Q: What does RS-DDH give for CaTe (P63/mmc, No. 194)?
A: The theoretical band gap is 2.69 eV.
Measurements on CaTe (Fm-3m) find an optical gap of 4.1 eV.